According to r2SCAN+U, SmMn2O5 [Pbam] (remark: 4f levels left out; 4f moments left out) has a pressure derivative of the band gap of 5.5 meV/GPa, a calculated band-gap deformation potential dE_g/d ln V of -0.93 eV, a calculated V(∂Eg^dir/∂V) of -0.91 eV, a logarithmic volume derivative of the magnetic moment of 0.31 and a bulk modulus of 168 GPa.
According to DFT-r2SCAN, orthorhombic Ga5Y3 [Pnma] has an yttrium 4d density of states at the Fermi energy per eV per yttrium atom of 0.64, a gallium 4s density of states at the Fermi energy per eV per gallium atom of 0.023 and a gallium 4p density of states at the Fermi energy per eV per gallium atom of 0.30.
At the r2SCAN shifted to the HSE06 gap level, orthorhombic ZnNaF3 [Pnma] shows a refractive index in the long-wavelength limit of 1.44, an ε_inf of 2.07, a refractive index at 589 nm of 1.45, a long-wavelength birefringence of 0.001, a birefringence (λ = 589 nm) of 0.001 and a V-number of 91. In experiments on ZnNaF3 (Pnma), the refractive index is 1.44 (powder, at 589 nm, grain immersion in white light).
At the DFT-r2SCAN level, VCrRuAl [F-43m] shows a ΔHf of -0.4 eV/atom.